DFT-PBEsol gives Si substituting for Sb in Nb6BiSb (Pm-3) (1 in 4) an average DOS within approximately ±0.4 eV of the Fermi level of 0.780 states/eV per atom.

DFT-PBEsol gives the (100) face of GeSiO4 (Cmmm) (9.1 Å film) a surface energy per unit area of 1.39 J m-2.

PET-OMat-S (machine-learned potential) gives the (0001) surface of Ir2Ni (P-3m1) (12.8 Å film) a surface energy per unit area of 2.01 J m-2.

PBE+D3(BJ) gives a nanosheet of Sb2SSeI2 (Pmc2_1) (1 layer) a formation energy per atom of -0.41 eV atom⁻¹.

PET-MAD-S 1.6 (machine-learned potential) predicts that InAl2PAs2 (I-4m2) (remark: without LO-TO splitting) has an ω_max(Γ) of 402 cm-1.

DFT-PBE gives YTi2AlN4 (P-42m) a calculated electronic band gap of 0.00 eV.

PET-OMAD-S (machine-learned potential) predicts that the (11-20) face of SnZnSeTe (R3m) (10.2 Å film) has a surface energy per unit area of 0.26 J m-2.

PET-OMat-S+D3(BJ) (machine-learned potential) predicts that a neutral Ga vacancy (V_Ga) in InGaSe2 (R3m) (28-atom cell, from the pure elements) has a defect formation energy of 1.61 eV.

DFT-PBEsol predicts that Ta2As3P (Cm) has a unit cell dimension a of 9.204 Å, a unit cell dimension b of 3.332 Å and a lattice parameter c of 7.697 Å.

DFT-HSE06 predicts that the (110) face of zinc blende HgSe (F-43m) (11.1 Å film) has a CBM depth below vacuum of 4.88 eV.

DFT-PBE gives a neutral Ni vacancy (V_Ni) in NiFe (R-3m) (32-atom cell) an average DOS within approximately ±0.4 eV of the Fermi level of 1.014 states/eV per atom, a spin polarization near E_F of -51.70 %, a total spin moment per cell of 51.08 Bohr magnetons and a maximum local spin moment of 2.623 Bohr magnetons.

DFT-r2SCAN predicts that La substituting for Ba (La_Ba) in BaAu5 (P6/mmm) (1 in 6) has a mean distance between the dopant and its 18 nearest neighbours of 3.531 Å and a lattice volume change on a per-atom basis of -0.936 %.

DFT-PBEsol gives Ti2SiGe (C2/m) an average DOS within approximately ±0.4 eV of the Fermi level of 0.579 states/eV per atom, a shear modulus (VRH average) of 58.97 GPa, a Hill-averaged Young's modulus of 154.2 GPa and a ν (Hill average) of 0.308.

PBE0@PBE predicts that a sheet of Ga4TeSe2S (P2/m) (2 layers) has a calculated electronic band gap of 2.75 eV.

HSE06@PBE predicts that GeSn2N4 (I-42d) has a calculated electronic band gap of 1.72 eV.

DFT-PBEsol gives Ga substituting for Mg (Ga_Mg) (site 2 of 2) in Mg2GeSiO6 (R3) (1 in 8) a calculated largest gap near E_F of 3.549 eV and a calculated occupied-unoccupied gap of 0.000 eV.

PET-OMat-S (machine-learned potential) gives Cd2V2O7 (C2/m) a shear modulus (VRH average) of 24.53 GPa, a Hill-averaged Young's modulus of 66.83 GPa, a ν (Hill average) of 0.362, a polycrystalline P-wave velocity of 5.051 km/s, a polycrystalline transverse sound velocity of 2.348 km/s and a Θ_D (elastic) of 320.1 K.

MACE-MPA-0 (machine-learned potential) predicts that Sn8Se5S3 (Cm) (remark: doubtful: it includes the strain energy of another functional's geometry) has an E_mix (ref. SnS and SnSe, both Pnma) of 3.126 meV/atom.

PBE+D3(BJ) gives SbI3Cl5F3 (P1) a m_e* of 1.71 m_e.

DFT-PBEsol predicts that the (11-20) face of FeCoNi (P3m1) (3.7 Å film) has a net spin moment of 1.75 μB per atom.

DFT-PBE gives the (10-10) surface of C14 SrMg2 (P63/mmc) (5.6 Å film) a calculated electronic band gap of 0.00 eV.

DFT-PBEsol gives the (010) surface of NbW2MoSi8 (Cmmm) (4.0 Å film) a surface energy per unit area of 2.54 J m-2.

GLLB-SC gives α-GeSe a calculated min. direct gap of 1.507 eV. When it is measured, the smallest direct gap is 1.15 eV (single crystal, room-temperature absorption).

DFT-PBE gives Si substituting for Sb (next to 1 Al and 3 Ga) in GaAl2Sb2As (P3m1) (1 in 8) a unit cell dimension a of 4.236 Å, a lattice parameter c of 10.49 Å, a mean distance between the dopant and its 4 nearest neighbours of 2.442 Å and a lattice volume change on a per-atom basis of -2.484 %.

PET-OMat-S (machine-learned potential) predicts that FeCo2Ni (P4/mmm) has a shear modulus (VRH average) of 82.55 GPa, a Hill-averaged Young's modulus of 213.8 GPa, a second-order elastic constant C11 of 235.9 GPa, a second-order elastic constant C12 of 151.3 GPa, a second-order elastic constant C13 of 143.8 GPa and a second-order elastic constant C33 of 215.9 GPa.

RPBE gives the (110) face of antifluorite Li2S (10.1 Å film) an E_vac − E_VBM of 5.15 eV.

WC predicts that the (100) face of TiCrO4 (Pmn2_1) (5.8 Å film) has a maximum local spin moment of 2.390 Bohr magnetons.

LAK gives the (010) face of Ge3SSeTe (Cm) (4.0 Å film) an E_vac − E_VBM of 5.15 eV.

DFT-PBEsol gives In5As3Sb2 (I-4m2) a calculated electronic band gap of 0.00 eV. Measurements on InAs0.6Sb0.4 (random alloy without CuPt ordering, F-43m) find a band gap of 0.12 eV (film, 13 K, photoluminescence).

DFT-PBE predicts that the (010) face of B4N3P (Cm) (5.5 Å film) (remark: doubtful: the cells may differ in a second way, such as a distortion that only some of them made, so their differences needn't come from the stated change) has a surface energy per unit area of -0.05 J m-2.

DFT-r2SCAN gives C substituting for N (C_N) (site 1 of 3) in Hf3ZrN4 (Pmmm) (25% C) an average DOS within approximately ±0.4 eV of the Fermi level of 0.268 states/eV per atom.

DFT-PBE predicts that the (11-20) face of PdCoOSe (R3m) (9.5 Å film) has a vacuum work function of 5.00 eV.